First-principles data

* magnesium bismuth oxide (MgBi₄O₈) (P1̄), under biaxial strain of +1% in the (001) plane: hybrid DFT (HSE06) length of lattice vector a 6.335 Å, b 6.310 Å, lattice constant c 6.461 Å, calculated density 8.163 g/cm3, average nearest-neighbor distance 2.142 Å, shortest bond length from O to its first coordination sphere 2.081 Å
* TiPdIn intermetallic (P6₃/mmc), in the TiPdAl lattice: hybrid DFT (HSE06) DOS near E_F (about ±0.2 eV) 0.443 states/eV per atom
* CrB-type NiB: hybrid DFT (HSE06) (remark: without LO-TO splitting) maximum zone-center phonon frequency (no LO-TO splitting) 797 cm-1
* lithium strontium rhodium fluoride (LiSrRhF₆) (P312): HISS calculated bandgap energy 6.10 eV
* Cs2ZnCl2Br2 (I4/mmm), on the lattice of Cs2CdCl2Br2: hybrid DFT (HSE06) calculated bandgap energy 4.22 eV
* γ-InSe: PBEsol on HSE06 bands + SOC direction-averaged μ_e at room temperature 1036 cm²/Vs, in-plane (basal) electron mobility at room temperature 871.1 cm²/Vs, electron mobility parallel to c at room temperature 1365 cm²/Vs, electron mobility along the stress direction at room temperature 871.1 cm²/Vs, μ_n (⊥ stress, avg., 300 K) 1118 cm²/Vs, Tr(μ_h)/3 at room temperature 126.8 cm²/Vs [experiment: electron mobility = 1390 cm²/(V s) (3.2e+14 carriers per cm³, in the basal plane, 295 K, Hall mobility, Hall effect); InSe (phase not stated): hole mobility = 5 cm²/(V s)]
* CuAg₃In₂ intermetallic (P2/m): hybrid DFT (HSE06) mean atomic volume 18.3 Å^3/atom
* LaPdInGa₂ intermetallic (F222): r2SCAN+D3(BJ) mean atomic volume 20.7 Å^3/atom
* SrMnCoP2 (I-4m2): RPA@r2SCAN (remark: doubtful: it includes the strain energy of another functional's geometry) enthalpy of formation -0.80 eV per atom
* TaAu5 (Cmmm): DFT (r2SCAN) calculated density 18.37 g/cm3, average nearest-neighbor distance 2.789 Å, length of lattice vector a 4.407 Å, b 12.00 Å, lattice constant c 3.986 Å, mean distance between the gold site and the 12 closest atoms 2.928 Å
* zirconium nitride (Zr₃N₄) (C2/m): optB86b-vdW calculated bandgap energy 0.88 eV [experiment: Zr3N4 (cubic Th3P4 type, I-43d): band gap = 1.6 eV (direct; spectroscopy combined with theory, soft X-ray spectroscopy)]
* K₂HfTeO₆ (Fm3̄m), uniaxially strained by -2.4% along [001]: r2SCAN-L mean atomic volume 12.6 Å^3/atom
* CsRbCdZn₂O₄ (Cm): DFT-LDA enthalpy of formation -1.60 eV per atom
* barium strontium oxide (BaSrO₄) (Pmmm), 1/1 superlattice: DFT-LDA mean atomic volume 15.9 Å^3/atom
* NaRa2O6Cl (Fm-3m): DD-r2SCANH calculated direct gap E_g,dir 3.869 eV
* niobium gold carbide (Nb₂AuC) (R3̄m): optB88-vdW mean atomic volume 15.2 Å^3/atom